DFT results

Calculations on IrSi (P63/mmc) with PET-MAD-S 1.6 (machine-learned potential) yield a Hill shear modulus of 86.71 GPa, an E_Hill of 229.5 GPa, a single-crystal elastic constant C11 of 285.2 GPa, a single-crystal elastic constant C12 of 234.3 GPa, a single-crystal elastic constant C13 of 90.30 GPa and a single-crystal elastic constant C33 of 561.5 GPa. In the lab, C3H20N4O10 (Fmm2) shows a = 7.192, b = 15.891, c = 10.491 Å (diffraction, on the paper's own axes). Calculations on C3H20N4O10 (Fmm2) with r2SCAN+D3(BJ) yield an a-axis lattice constant of 6.975 Å, a b-axis length of 15.76 Å, a unit cell dimension c of 10.49 Å, a density of 1.568 g/cc and an average distance from each atom to its closest neighbor of 1.091 Å. With GGA-PBEsol, we obtain for Cr2PtPdNi2 (P4/mmm) (remark: not the ground state; doubtful) a lowest optical phonon frequency at Γ (imaginary shown as negative) of 82.98 cm^-1. Calculations on Pb4SnS4Te (I4mm) with HSEsol yield a calculated band-gap energy of 0.80 eV. With GFN1-xTB (tight binding), we obtain for SnGeSi4N8 (Pm) (+0.5% uniaxial strain along [100]) a reciprocal of the direction-averaged inverse hole effective mass of 2.400 m_e, a strain energy per atom of 0.172 meV per atom and an applied uniaxial stress (σ > 0 for tension) of 0.916 GPa. Calculations on LaMoO4 (I41/amd) with MACE-MPA-0 (machine-learned potential) yield a cell volume per atom of 16.9 Å³ per atom. Calculations on ScSnN2 (P4/mmm) with GGA-PBEsol yield a single-crystal elastic constant C13 of 94.66 GPa, a single-crystal elastic constant C33 of 280.0 GPa, a single-crystal elastic constant C44 of 57.20 GPa, an isotropic Poisson ratio (VRH) of 0.281, a longitudinal sound speed in the polycrystalline material of 6.611 km/s and an isotropic aggregate VS of 3.648 km/s. With MACE-MPA-0+D3(BJ) (machine-learned potential), we obtain for Bi4Sn3O12 (I4/mmm) a lowest optical phonon frequency at Γ (imaginary shown as negative) of -136.2 cm^-1. With r2SCAN+SOC, we obtain for Mg5Pd4Pt (P4/mmm) (remark: doubtful) a D(E) averaged from about 0.2 eV below to about 0.2 eV above EF of 0.256 states/eV per atom. With PBEsol+DMFT, we obtain for Ti2Mn2Ir2GaAl (P-4m2) a long-time d-shell moment in the paramagnet (maximum over sites) of 1.226 μB, a largest instantaneous d-shell moment m_inst of 2.196 μB and a quasiparticle mass renormalisation of 2.021. Calculations on Na3VSe4 (Immm) with r²SCAN yield a CBM effective mass of 1.56 m_e. Calculations on Au5Cu4Ge2Sb (P3m1) with GGA-PBEsol yield a formation energy of 0.05 eV/atom.